Calculated properties

scandium niobate [C2/m] by DFT-LDA -> electron effective mass 0.95 electron masses
Cd2ScIn3O8 [R-3m] by DFT-LDA -> energy of mixing from CdIn2O4 and CdSc2O4 in the Fd-3m structure 21.51 meV/atom
Mo3Ru [P2/m] by r2SCAN+SOC -> theoretical band gap 0.00 eV; vs experimental value: Mo3Ru (phase not stated): band gap 0 eV (a metal, no gap)
InGaBAlAs4 [Pm] by mTASK -> hole mass (harmonic mean over directions) 0.125 m_e
MgInCu [P4/nmm] by DFT (PBEsol) -> volume 18.6 Å³ per atom
MgCdSe2 [R3m], -3.6% [0001] uniaxial strain, lateral dimensions fixed by SevenNet-0 (machine-learned potential) -> energy relative to the unstrained cell 8.097 meV/atom, uniaxial stress, positive in tension -2.526 GPa
ZrTaAl [Imma] by DFT (PBEsol) -> volume 18.8 Å³ per atom
ruthenium diboride [Pmmn], under biaxial strain of -1% in the (100) plane by r2SCAN+SOC -> volume 8.9 Å³ per atom; vs experimental value: unstrained RuB2 (Pmmn): volume 8.97 Å³/atom (diffraction)
nitrous oxide [Pnma] by HSE06+D3 -> longest distance from O to its first shell of neighbours 1.187 Å
ZrTaSi [I4/mmm] by HSE06 hybrid DFT -> density of states within about 0.2 eV of the Fermi level 0.349 states/eV per atom
CdN6 [C2], -2.4% uniaxial deformation along [100] by r2SCAN meta-GGA -> volume 14.1 Å³ per atom
Cs2BaCaZnSe4 [Cm], under biaxial strain of +1% in the (010) plane by BEEF-vdW -> volume 38.8 Å³ per atom
LuRh2PtB [P4/mmm] by r2SCAN meta-GGA (remark: without LO-TO splitting) -> highest zone-center phonon 597 cm⁻¹
Sc2TiSnN [P4/mmm] by r2SCAN meta-GGA (remark: doubtful: a missing or small moment may come from starting with too little spin, or none) -> density of states within about 0.2 eV of the Fermi level 0.836 states/eV per atom
Zr2W3N5 [P-6m2] by optB88-vdW -> density of states within about 0.2 eV of the Fermi level 0.292 states/eV per atom
W3MoS3Se5 [P3m1], pressurized to 1.5 GPa by rVV10 -> lowest optical phonon at the zone centre (negative if imaginary) 18.39 cm⁻¹